formula	space group	theory	V/N [Å3/atom]	lab value
CeRhIn5	P4/mmm, no. 123	DFT (PBEsol)	23	-
tetrapotassium hexaniobate (K4Nb6O17)	Pna21, no. 33	PBE+D3	16	volume = 15.55 Å³/atom (diffraction)